With r²SCAN, we obtain for NbMoAl6 [P4/mmm] a total magnetic moment per atom of 0.00 μB per atom. Calculations on K6MgCl8 [Fm-3m] with r²SCAN, harmonic yield a frequency of the lowest-lying optic mode at the Brillouin-zone centre (r²SCAN, imaginary taken as negative) of 60 1/cm, a highest Γ-point phonon frequency without LO-TO splitting (r2SCAN) of 242 1/cm, a r2SCAN frequency of the softest cell-doubling mode (imaginary shown as negative) of 37 1/cm, a most negative vibrational frequency with the r2SCAN meta-GGA (0 if all frequencies are real) of 0 1/cm, a highest phonon frequency calculated with r2SCAN of 273 1/cm and an average phonon frequency (r2SCAN) of 133 1/cm. With derived from diffusion Monte Carlo on cohesion (with LDA's fixed nodes) and from the RPA on formation and cohesion (on r²SCAN's orbitals), we obtain for β-Si3N4 a RPA underestimation of the cohesive energy of 0.23 eV/atom. Calculations on Mg3Ni [P42/mnm] with revTPSS yield a theoretical density of 2.81 g/cm^3 and an electronic DOS g(E_F) of 0.59 per eV per atom. With r²SCAN, we obtain for Co3SnB [Pm-3m] a total magnetic moment per atom of 0.56 μB per atom. Calculations on SrH4P2O6 [P-1] with HSE06+D3 yield a cell volume per atom of 11.2 Å³ per atom. Experiment gives SrH4P2O6 (P-1) a volume of 11.73 Å³/atom (diffraction). Calculations on the (001) surface of MgSiO3 [P-1] with r²SCAN yield a γ_surf of 0.58 J m⁻². Calculations on β-Ag2MoO4 with mBJ yield a calculated E_g^dir − E_g (mBJ) of 0.00 eV. With r²SCAN, at 300 K with vibrations, we obtain for rock-salt YSb [Fm-3m] a phonon-corrected volume V at 300 K from the r2SCAN meta-GGA of 30.22 Å³ per atom. Experiment gives it a volume of 29.28 Å³/atom (diffraction). Calculations on the (10-17) surface of KInO2 [R-3m] with r²SCAN+rVV10 yield a γ_surf of 0.88 J m⁻². Calculations on YMn2Si2 [I4/mmm] with r²SCAN yield a theoretical density of 5.36 g/cm^3, a decomposition energy ΔE_d (compound minus competing phases) of -49 meV per atom, a cohesive energy (E_coh) of 4.61 eV/atom and an electronic DOS g(E_F) of 0.38 per eV per atom. Experiment gives it a density of 5.18 g/cm³ (ThCr2Si2 type, powder, 293 K, from lattice constants, neutron diffraction). Calculations on HgC4H10S2 [C2/c] with r²SCAN+D4 yield a total magnetic moment per atom of 0.00 μB per atom. With r²SCAN, we obtain for vacancy-ordered double perovskite Cs2WCl6 (remark: the magnetic order is undecided) a total magnetic moment per atom of 0.00 μB per atom. Calculations on MnPt2 [I41/amd] with r²SCAN yield a total magnetic moment per atom of 0.00 μB per atom. Calculations on Ca2GaSbS5 [Pnma] with r²SCAN+rVV10 yield a total magnetic moment per atom of 0.00 μB per atom. Calculations on rock-salt SrTe with r²SCAN+rVV10 yield a cell volume per atom of 37.0 Å³ per atom. Calculations on CsBa2Al2F11 [I4/mmm] with HSE06 yield a calculated direct band gap of 9.60 eV and a calculated band gap with SOC of 9.45 eV. Calculations on a (0 0 1)-oriented surface of GdCo2Ni2B [Cmm2] with r²SCAN yield a γ_surf of 2.00 J m⁻². With r²SCAN+rVV10, we obtain for Y4SbTe3 [I4/mmm] a cell volume per atom of 29.1 Å³ per atom. Calculations on CsNiInF6 [Imma] with r²SCAN+U yield a heat of formation of -2.75 eV/atom. With r²SCAN+DMFT at 600 K with a fixed double counting, we obtain for B2 CoGa [Pm-3m] (double counting: fixed, bands: r2scan, kelvin: 600) a minimum of the magnetic-ion character at the VBM and at the CBM (DMFT, 0 if gapless or if the gap is set by a wide band) of 0.00 %. Calculations on Li3RhH4 [Cmcm] with r²SCAN yield a H2 release energy of 1.36 eV per molecule and a first-step weight loss due to H2 release of 0.86 %. Calculations on Ta5B6 [Cmmm] with the RPA on the volume (on r²SCAN's orbitals) yield a RPA atomic volume of 10.60 Å³ per atom. Experimentally, it has a volume of 10.61 Å³/atom (diffraction). Calculations on ZrSnTe4 [P2/m] with r²SCAN yield a calculated VBM–CBM gap of 0.00 eV. Calculations on SrCa2Sb2 [P-3m1] with r²SCAN+rVV10, without spin-orbit coupling, at 300 K yield an electron DOS mass of 1.48 m0 and a DOS effective mass m_d* for holes of 0.94 m0. With r²SCAN+DMFT at 600 K with a fixed double counting, we obtain for Mn3CoSi4 [R3] a minimum of the magnetic-ion character at the VBM and at the CBM (DMFT, 0 if gapless or if the gap is set by a wide band) of 0.00 %. Calculations on MgSn2O3 [Pnma] with HSE06 yield a calculated VBM–CBM gap of 1.68 eV. With r²SCAN, we obtain for a (1 0 3)-oriented surface of SrPd2Bi2 [P21/m] a workfunction of 3.83 eV. With r²SCAN, we obtain for HfTa3N6 [P21/m] a rigidity modulus of 178 GPa and a Young's modulus (Y) of 451 GPa. With r²SCAN, we obtain for Y4PdGa3 [Pmm2] a theoretical density of 5.91 g/cm^3, a decomposition energy ΔE_d (compound minus competing phases) of 48 meV per atom, a cohesive energy (E_coh) of 4.40 eV/atom and an electronic DOS g(E_F) of 0.78 per eV per atom. With r²SCAN+U+rVV10, we obtain for NbVCl6 [P2/m] a rigidity modulus of 13 GPa and a Young's modulus (Y) of 32 GPa. Calculations on TaGa3 [I4/mmm] with r²SCAN yield a rigidity modulus of 94 GPa and a Young's modulus (Y) of 231 GPa.